Computed values

1. Ir₄InSe₈ (I4̄m2), Pt dopant on an Ir site, 1/8 substitution: GGA-PBEsol energy of substitution -0.51 eV
2. ScZr9In2 (P4/mmm), Cd substituting for In, 1 in 8: r²SCAN+SOC electronic DOS in a window of about ±0.4 eV centered on the Fermi energy 1.036 states/eV per atom
3. Rb₂KAs (P6₃/mmc), Si dopant on an As site, 1/8 substitution: PET-OMat-S (machine-learned potential) energy of substitution 2.40 eV
4. AuAl (Pnma): LDA electronic DOS in a window of about ±0.4 eV centered on the Fermi energy 0.238 states/eV per atom
5. (112̄0)-oriented SrSnO₃ surface (R3̄c), 11.5 Å thick: r²SCAN calculated band-gap energy 1.90 eV; vs measured: bulk SrSnO3 (Pnma): band gap 4.1 eV
6. Cu₂CdSiS₄ (I4̄2m), Tl dopant on a Cd site, 1/5 substitution: DD-r²SCANH calculated maximum bandgap in the neighbourhood of the Fermi energy 1.235 eV, calculated energy separation between the highest filled and lowest empty states 0.896 eV, net spin magnetisation per cell 1 Bohr magnetons, largest on-site spin moment 0.201 Bohr magnetons; vs measured: undoped Cu2CdSiS4 (orthorhombic, Pmn21): band gap 2.45 eV
7. In4P2AsSb (P-4m2), neutral P-on-Sb antisite, 32-atom cell, from the pure elements: GGA-PBEsol formation energy E_f -0.37 eV
8. SrCu₂O₂ (I4₁/amd), In dopant on a Sr site, 1/6 substitution: TM calculated maximum bandgap in the neighbourhood of the Fermi energy 1.656 eV, calculated energy separation between the highest filled and lowest empty states 0.000 eV; vs measured: undoped SrCu2O2 (I41/amd): band gap 3.3 eV (298 K)